Compound  Symmetry  Functional  Remark  Atomic volume [Å³/atom]  experimental value
BaZnAl3  I-4m2  DFT-PBEsol  -  22.4  -
Sc5Co4Cu  P4/mmm  DFT-PBEsol  -  14.9  -
NbW  P4/nmm  DFT-PBEsol  -  16.5  -
Fr3K2AgSb2  R-3m  DFT-PBEsol  -  41.3  -
Ti4N  Cmmm  DFT-r2SCAN  -  14.6  -
Sc8AsPBi6  Immm  PET-MAD-S 1.6 (machine-learned potential)  -  25.2  -
Sc3BiS6  P2_1/m  DFT-r2SCAN  -  21.0  -
Cu2ZnPbTe4  Fmm2  PET-OMat-S (machine-learned potential)  -  30.2  -
Rb2VSe5  C2  DFT-HSE06  not the ground state  33.9  -
Pd2Bi  Cmc2_1  PET-MAD-S 1.6 (machine-learned potential)  -  19.2  -
Li4BaSb2  C2/m  DFT-r2SCAN  -  24.9  -
Hf2CoCuGe2  P3m1  DFT-r2SCAN  -  15.6  -
tetragonal CaTiO3 perovskite  -  rigid-ion Morse (force field)  -  11.3  volume 11.76 Å³/atom (298 K, diffraction)
InSeS  Cm  r2SCAN+D3(BJ)  -  24.4  -
Co  Fm-3m  OFR2  -  10.4  volume 11.17 Å³/atom (diffraction)
Zr4C2NO  Cmmm  SevenNet-0 (machine-learned potential)  -  12.8  -
Ba2CrF6  Cmce  PET-OMat-S (machine-learned potential)  -  16.6  -
Ru4Pd2Ni2Si7Ge  Cm  DFT-r2SCAN  -  13.6  -
PdTa2S4Te2  C2/m  rev-vdW-DF2  -  21.7  -
Ta3NbN4O4  Cm  MACE-MPA-0 (machine-learned potential)  -  13.9  -
KUF6  R-3  PET-OMat-S (machine-learned potential)  -  18.1  -
Li2IrSi3  P6_3/mmc  DFT-r2SCAN  -  14.1  -
Hf2NbSnS8  P2/m  rVV10  -  22.4  -
ScGa2AlN4  Pm  rSCAN  -  11.9  -